{"formula": "3C-SiC", "sg": "F-43m", "measured": "hole mass = 0.45 m_e (3C)", "xc": "LDA", "hole mass (harmonic mean over directions) [m_e]": 0.508}
{"formula": "Ca₄S₃Te", "sg": "Pm3̄m", "xc": "revPBE", "hole mass (harmonic mean over directions) [m_e]": 0.412}
{"formula": "zinc-blende CdTe", "sg": "F-43m", "case": "+0.5% biaxial strain in the (001) plane", "measured": "unstrained CdTe (F-43m): hole mass = 0.72 m_e", "xc": "PBE+SOC", "hole mass (harmonic mean over directions) [m_e]": 0.099}
{"formula": "B₂NP", "sg": "P3m1", "xc": "PBEsol", "hole mass (harmonic mean over directions) [m_e]": 0.325}
{"formula": "AlN", "case": "+1% equibiaxial strain in (101̄0)", "measured": "unstrained AlN (P63mc): shear modulus = 137 GPa (ceramic, 298 K, hot-pressed); unstrained AlN (hexagonal, P63mc): Young's modulus = 310 GPa", "xc": "PBEsol", "hole mass (harmonic mean over directions) [m_e]": 0.646, "shear modulus (Hill average) [GPa]": 119.2, "Young's modulus (Hill average) [GPa]": 296.1, "energy relative to the unstrained cell [meV/atom]": 2.525, "mean in-plane stress, positive in tension [GPa]": 3.901}
{"formula": "Li4Zn3CdAs4", "sg": "P-43m", "xc": "PBEsol", "hole mass (harmonic mean over directions) [m_e]": 0.103, "shear modulus (Hill average) [GPa]": 40.34, "Young's modulus (Hill average) [GPa]": 98.35, "highest zone-centre vibration of the computed cell [cm⁻¹]": 367.4, "energy of mixing from LiZnAs and LiCdAs in the F-43m structure [meV/atom]": 6.690, "Poisson's ratio (Hill average)": 0.219}
{"formula": "B₂PSb", "sg": "R3m", "case": "-3% [0001] uniaxial strain", "xc": "PBE+D3", "hole mass (harmonic mean over directions) [m_e]": 0.255, "energy relative to the unstrained cell [meV/atom]": 13.34, "uniaxial stress, positive in tension [GPa]": -9.721}
{"formula": "w-BN", "xc": "revPBE", "hole mass (harmonic mean over directions) [m_e]": 0.699}
{"formula": "hexagonal La₂O₂S", "sg": "P3̄m1", "xc": "PBE", "hole mass (harmonic mean over directions) [m_e]": 1.621}
{"formula": "cuprite (Cu₂O)", "measured": "hole mass = 0.7 m_e (cuprite, single crystal, 1.2 K, magneto-absorption up to 32 T with exciton level fit)", "xc": "rev-vdW-DF2", "hole mass (harmonic mean over directions) [m_e]": 0.400}
{"formula": "Li2O", "sg": "Fm-3m", "measured": "Young's modulus = 140 GPa (ceramic), C11 = 202 GPa (300 K, inelastic neutron scattering), C12 = 21.5 GPa (300 K, inelastic neutron scattering)", "xc": "LDA", "hole mass (harmonic mean over directions) [m_e]": 1.327, "shear modulus (Hill average) [GPa]": 79.46, "Young's modulus (Hill average) [GPa]": 186.1, "elastic constant C11 [GPa]": 229.2, "elastic constant C12 [GPa]": 26.71}
{"formula": "AgScSe₂", "sg": "P3̄m1", "case": "-0.75% equibiaxial strain in (0001)", "xc": "rev-vdW-DF2", "hole mass (harmonic mean over directions) [m_e]": 0.262, "energy relative to the unstrained cell [meV/atom]": 0.866, "mean in-plane stress, positive in tension [GPa]": -0.853}
{"formula": "AlBaGeH", "sg": "P3m1", "case": "+2% equibiaxial strain in (0001)", "xc": "LDA (VWN)", "hole mass (harmonic mean over directions) [m_e]": 0.511}
{"formula": "Al₂AsP", "sg": "P4̄m2", "case": "+2% equibiaxial strain in (001)", "xc": "PBE+D3(BJ)", "hole mass (harmonic mean over directions) [m_e]": 0.282, "energy relative to the unstrained cell [meV/atom]": 6.056, "mean in-plane stress, positive in tension [GPa]": 2.220}
{"formula": "hexagonal Li₃P", "sg": "P6₃/mmc", "xc": "PBEsol", "hole mass (harmonic mean over directions) [m_e]": 0.653, "shear modulus (Hill average) [GPa]": 35.94, "Young's modulus (Hill average) [GPa]": 83.70, "elastic constant C11 [GPa]": 103.5, "elastic constant C12 [GPa]": 22.43}
{"formula": "GeN₂Zn", "sg": "R3̄m", "xc": "PBEsol", "hole mass (harmonic mean over directions) [m_e]": 0.621, "shear modulus (Hill average) [GPa]": 101.7, "Young's modulus (Hill average) [GPa]": 263.7, "elastic constant C11 [GPa]": 446.2, "elastic constant C12 [GPa]": 127.7}
{"formula": "MgS", "sg": "P6₃mc", "xc": "PBEsol", "hole mass (harmonic mean over directions) [m_e]": 0.741}
{"formula": "AlCaHSi", "sg": "P3m1", "case": "-3% equibiaxial strain in (0001)", "xc": "PBEsol+D3", "hole mass (harmonic mean over directions) [m_e]": 0.282, "energy relative to the unstrained cell [meV/atom]": 18.22, "mean in-plane stress, positive in tension [GPa]": -6.005}
{"formula": "AlB2N3", "sg": "I-4m2", "case": "+1% biaxial strain in the (100) plane, other dimensions held", "xc": "PBEsol+D3(BJ)", "remark": "doubtful", "hole mass (harmonic mean over directions) [m_e]": 0.787}
{"formula": "wurtzite ZnO", "sg": "P63mc", "case": "-2.25% biaxial strain in the (0001) plane", "measured": "unstrained ZnO (P63mc): Young's modulus = 119 GPa (ceramic, 298 K, 0.5% porosity), C11 = 209 GPa (single crystal), C12 = 121.1 GPa (single crystal, 300 K); unstrained ZnO (wurtzite, P63mc): hole mass = 0.59 m_e (single value), shear modulus = 45 GPa", "xc": "PBEsol", "hole mass (harmonic mean over directions) [m_e]": 0.408, "shear modulus (Hill average) [GPa]": 37.44, "Young's modulus (Hill average) [GPa]": 104.2, "elastic constant C11 [GPa]": 205.2, "elastic constant C12 [GPa]": 134.2}
{"formula": "CNNaO", "sg": "R3m", "case": "+0.5% equibiaxial strain in (0001)", "xc": "r2SCAN", "hole mass (harmonic mean over directions) [m_e]": 2.348, "energy relative to the unstrained cell [meV/atom]": 0.007, "mean in-plane stress, positive in tension [GPa]": 0.236}
{"formula": "ScYN2", "sg": "R3m", "xc": "r2SCAN+rVV10", "remark": "doubtful", "hole mass (harmonic mean over directions) [m_e]": 1.589}
{"formula": "O₄SiSn", "sg": "I4̄", "case": "-3.6% [001] uniaxial strain", "xc": "LDA", "remark": "doubtful", "hole mass (harmonic mean over directions) [m_e]": 4.307}
{"formula": "GaP", "case": "external pressure of 0.5 GPa", "measured": "GaP (F-43m) at ambient pressure: hole mass = 0.6 m_e (weighted average)", "xc": "GLLB-SC", "hole mass (harmonic mean over directions) [m_e]": 0.243}
{"formula": "B1 BrRb", "measured": "shear modulus = 6.5 GPa (298 K, Hill average of single-crystal elastic constants, ultrasonic), Young's modulus = 17 GPa (polycrystal, 298 K), C11 = 31.63 GPa (300 K), C12 = 4.74 GPa (NaCl structure, single crystal, 4.2 K, adiabatic)", "xc": "PBE", "hole mass (harmonic mean over directions) [m_e]": 1.552, "shear modulus (Hill average) [GPa]": 6.35, "Young's modulus (Hill average) [GPa]": 16.18, "elastic constant C11 [GPa]": 27.15, "elastic constant C12 [GPa]": 4.29}
{"formula": "zinc-blende AsB", "case": "ε_biax = +2.4% in the (111) plane, all other strains zero", "xc": "PBE+D2", "hole mass (harmonic mean over directions) [m_e]": 0.231, "energy relative to the unstrained cell [meV/atom]": 16.87, "mean in-plane stress, positive in tension [GPa]": 7.966}
{"formula": "ceria (CeO2)", "sg": "Fm-3m", "case": "-1% uniaxial strain along [111]", "xc": "LAK", "remark": "doubtful", "hole mass (harmonic mean over directions) [m_e]": 1.490}
{"formula": "Mg₂N₂Zn", "sg": "P3̄m1", "xc": "r2SCAN", "remark": "doubtful", "hole mass (harmonic mean over directions) [m_e]": 0.762}
{"formula": "2H-GeSi", "case": "ε_biax = -2.4% in the (0001) plane, all other strains zero", "xc": "r2SCAN", "hole mass (harmonic mean over directions) [m_e]": 0.202, "energy relative to the unstrained cell [meV/atom]": 18.62, "mean in-plane stress, positive in tension [GPa]": -6.007}
{"formula": "ScTaO4", "sg": "I-4m2", "xc": "r2SCAN", "hole mass (harmonic mean over directions) [m_e]": 1.804}
{"formula": "Al₃AsP₂", "sg": "I4̄m2", "xc": "PBEsol", "hole mass (harmonic mean over directions) [m_e]": 0.306, "shear modulus (Hill average) [GPa]": 43.62, "Young's modulus (Hill average) [GPa]": 111.1, "elastic constant C11 [GPa]": 149.2, "elastic constant C12 [GPa]": 34.78}
{"formula": "AlGa₃N₄", "sg": "P4̄3m", "xc": "MS2", "hole mass (harmonic mean over directions) [m_e]": 0.443}